DFT results

compound & symmetry & system & measured & method & remark & highest phonon wavenumber at q = 0 (without LO–TO splitting) [1/cm] \\
\hline
W3Te4 & No. 176 & [1-100] axis strained uniaxially by +3% & - & PET-OMat-S (machine-learned potential) & without LO-TO splitting & 200 \\
Ag4PdCa & No. 216 & -0.5% isotropic strain within the (111) plane & - & SevenNet-l3i5 (machine-learned potential) & without LO-TO splitting & 239 \\
HgCaBr2 & No. 166 & - & - & PBEsol & without LO-TO splitting & 234 \\
normal spinel magnesium aluminium oxide & - & [110] axis strained uniaxially by -1% & unstrained MgAl2O4 (cubic spinel, Fd-3m): highest zone-centre phonon 768 cm⁻¹ (single crystal, confocal Raman) & PBEsol & without LO-TO splitting & 746 \\